We ran DFT-LDA on MoNi4 (space group I4/m) (-1.5% biaxial strain in the (001) plane) and found that its density of states within about 0.2 eV of the Fermi energy is 1.020 states/eV per atom, its elastic strain energy is 5.224 meV per atom and its half-trace of the in-plane stress tensor (compression negative) is -4.958 GPa.
When TiCuAl2 (space group P4/mmm) is calculated with HSE, the density of states within about 0.2 eV of the Fermi energy is 0.338 states/eV per atom and the average Fermi velocity is 6.002 10⁵ m/s.
We ran GGA-PBEsol on VRuGe (space group P-6m2) (remark: without LO-TO splitting) and found that its top zone-centre optical mode is 298 1/cm.
We ran r²SCAN on NaCuHgSnSe4 (space group I-4) and found that its volume is 27.4 Å3/atom.
When Zr3Mg2 (space group R-3m) is calculated with vdW-DF-C09, the computed band gap is 0.00 eV.
When Zr3AgAl3Si2 (space group P-62m) is calculated with optB86b-vdW, the density of states within about 0.2 eV of the Fermi energy is 0.645 states/eV per atom.
When AuGeAs2 (space group C2/m) (+3% (100) biaxial strain) is calculated with MACE-MPA-0 (machine-learned potential), the lowest zone-center optical phonon frequency (negative if imaginary) is 50.10 1/cm.
We ran rVV10 on Nb3SnS8 (space group P-3m1) and found that its density of states within about 0.4 eV of the Fermi energy is 0.458 states/eV per atom, its G_VRH is 26.81 GPa, its Young's modulus E in the Hill approximation is 65.56 GPa, its elastic constant C11 is 127.5 GPa, its elastic constant C12 is 19.93 GPa and its elastic constant C13 is 13.81 GPa.
We ran r²SCAN on Cs2SeI4 (space group I4/mmm) (+1.2% (001) biaxial strain) and found that its elastic strain energy is 0.561 meV per atom and its half-trace of the in-plane stress tensor (compression negative) is 0.135 GPa.
When Mo2O3 (space group R-3c) is calculated with HSE, the volume is 10.2 Å3/atom.
We ran r²SCAN on CuAg2Sn (space group I4/mmm) (remark: doubtful) and found that its average Fermi velocity is 10.66 10⁵ m/s.
We ran rVV10 on LaBr2 (space group R3m) and found that its lowest zone-center optical phonon frequency (negative if imaginary) is 90.94 1/cm.
We ran SevenNet-0 (machine-learned potential) on BaPbBO3Br (space group P3) and found that its incompressibility is 20 GPa.
When ScPdIn2 (space group P4/mmm) is calculated with vdW-DF3-opt1, the enthalpy of formation is -0.51 eV/atom.
We ran DFT-LDA on Y4MgZn (space group P4/mmm) and found that its computed band gap is 0.00 eV.
We ran HSE on MgAg2GeTe4 (space group I-42m) and found that its volume is 32.1 Å3/atom.
When ZrAu2Ga (space group Fm-3m) is calculated with HSE, the computed band gap is 0.00 eV.
When MoCo5 (space group P-62m) is calculated with GGA-PBEsol (remark: without LO-TO splitting), the top zone-centre optical mode is 299 1/cm.
When Ba2Nb2O7 (space group C2/m) (under an applied pressure of 12 GPa) is calculated with DFT-LDA, the volume is 13.4 Å3/atom.
We ran r²SCAN on MoCr7 (space group I4/mmm) (+1% (001) biaxial strain) and found that its perpendicular strain ε_⊥ along the (001) normal is -0.558 %.
When Sc2In3N5 (space group Imm2) is calculated with GGA-PBEsol, the polycrystalline shear wave velocity is 2.905 km/s and the Debye temperature Θ_D from the average sound velocity is 394.8 K.
When ZrCuGe2 (space group P4/nmm) is calculated with HSE, the volume is 16.5 Å3/atom.
When Lu4NO3 (space group Pm-3m) (at the lattice parameters of Sc4NO3) is calculated with HSE12s+SOC, the density of states within about 0.2 eV of the Fermi energy is 0.181 states/eV per atom.
We ran HSE on ScInGa2N4 (space group P2/m) (uniaxial [001] strain of +1%) and found that its computed direct band gap is 2.052 eV.
When B2 NiMn (space group Pm-3m) (+4.5% strain along the [111] axis, no transverse cell relaxation) is calculated with MACE-MPA-0 (machine-learned potential), the lowest zone-center optical phonon frequency (negative if imaginary) is 183.7 1/cm.
We ran HSE on Mg5CdPt4Au2 (space group I4/mmm) and found that its density of states within about 0.4 eV of the Fermi energy is 0.214 states/eV per atom.
When CsRbK2CuAs2 (space group R3m) is calculated with GGA-PBEsol (remark: without LO-TO splitting), the top zone-centre optical mode is 323 1/cm.
When wurtzite BAs (space group P63mc) (under an applied pressure of 16 GPa) is calculated with DD-RSH-CAM, the computed direct band gap is 3.513 eV. Experiment gives BAs (zinc blende, F-43m) at ambient pressure a smallest direct gap of 4.12 eV (300 K, spectroscopic ellipsometry).
When Al2PSb (space group C2/m) is calculated with PET-OMat-S (machine-learned potential), the lowest zone-center optical phonon frequency (negative if imaginary) is 100.2 1/cm.
We ran HSE on V3Cu (space group Cmmm) (at the lattice parameters of V3Pd) and found that its computed band gap is 0.00 eV.
When CdZnS2 (space group P-4m2) is calculated with GGA-PBEsol, the volume is 21.8 Å3/atom.
When MgCd3Se2Te2 (space group Cmm2) is calculated with PET-OMat-S (machine-learned potential), the incompressibility is 39 GPa.